[r2SCAN+rVV10] TiNi8Ga (space group P4/m): calculated band gap E_g = 0.00 eV
[DFT (PBE)] cubic thorium monotelluride (ThTe) (space group No. 225): calculated band gap E_g = 0.00 eV
[hybrid DFT (HSE06)] TlSO2Br (space group Pmmn): calculated band gap E_g = 2.65 eV
[hybrid DFT (HSE06)] CdZnS2 (space group Pna21): calculated band gap E_g = 2.73 eV
[DFT (r2SCAN)] rhombohedral NaSr3BiO6 (space group No. 167): calculated band gap E_g = 2.52 eV
[DFT (r2SCAN)] orthorhombic Cs3NiO3 (space group No. 63): calculated band gap E_g = 0.93 eV
[r2SCAN+rVV10] orthorhombic Ca2CdSb2 (space group No. 62): calculated band gap E_g = 0.59 eV
[hybrid DFT (HSE06)] tetragonal Th(SO4)(SeO4) (space group No. 119): calculated band gap E_g = 6.29 eV
[r2SCAN+rVV10] trigonal NaIrS2 (space group No. 164): calculated band gap E_g = 1.43 eV
[DFT (r2SCAN)] Rh3Ga (space group Pm-3m): calculated band gap E_g = 0.00 eV
[hybrid DFT (HSE06)] rhombohedral AgI2 (space group No. 166): calculated band gap E_g = 0.97 eV
[DFT (r2SCAN)] trigonal NaVTeO6 (space group No. 143): calculated band gap E_g = 2.09 eV
[DD-RSH-CAM with spin-orbit coupling] vacancy-ordered double perovskite Rb2SnCl6 (space group Fm-3m): calculated band gap E_g = 6.04 eV; vs observed: optical gap = 4.42 eV (powder, diffuse reflectance)
[r2SCAN+rVV10] orthorhombic Cs2Tl3I7 (space group No. 38): calculated band gap E_g = 0.80 eV
[DFT (r2SCAN)] Heusler LuPd2Pb: calculated band gap E_g = 0.00 eV
[r2SCANh] marcasite LiO2 (space group Pnnm): calculated band gap E_g = 1.65 eV
[r2SCAN+rVV10] rhombohedral copper(III) oxide (Cu2O3) (space group No. 167): calculated band gap E_g = 0.67 eV
[DFT (r2SCAN)] monoclinic Rb3FeO3 (space group No. 12): calculated band gap E_g = 2.12 eV
[hybrid DFT (HSE06)] trigonal Ca2CuZn2P3 (space group No. 156): calculated band gap E_g = 0.59 eV
[r2SCANh] Ruddlesden-Popper SrLa2Al2O7 (space group No. 139): calculated band gap E_g = 4.18 eV
[hybrid DFT (HSE06)] rhombohedral Ca2HgO3 (space group No. 166): calculated band gap E_g = 3.51 eV
[hybrid DFT (HSE06)] SrCaAg2P2 (space group Pnnm): calculated band gap E_g = 0.77 eV
[hybrid DFT (HSE06)] YAc3Te6 (space group R-3c): calculated band gap E_g = 1.63 eV
[DFT (r2SCAN)] rhombohedral Li2ScTl (space group No. 166): calculated band gap E_g = 0.00 eV
[DFT (r2SCAN)] hexagonal Ta4Fe3 (space group No. 191): calculated band gap E_g = 0.00 eV
[hybrid DFT (HSE06)] KBiF4 (space group P21): calculated band gap E_g = 6.32 eV
[r2SCANh] CrS (space group P4/nmm): calculated band gap E_g = 0.89 eV
[DFT (r2SCAN)] tetragonal Cu2GaBSe4 (space group No. 82): calculated band gap E_g = 1.29 eV
[DFT (PBE)] rhombohedral Hf3Ta3Pt7Sn7 (space group No. 146): calculated band gap E_g = 0.00 eV
[DFT (PBE)] orthorhombic NaBaVS4 (space group No. 40): calculated band gap E_g = 1.29 eV
[hybrid DFT (HSE06)] orthorhombic silver tetrachloropalladate (Ag2PdCl4) (space group No. 64): calculated band gap E_g = 2.24 eV
[DFT (r2SCAN)] trigonal cobalt(III) phosphate (CoPO4) (space group No. 152): calculated band gap E_g = 0.72 eV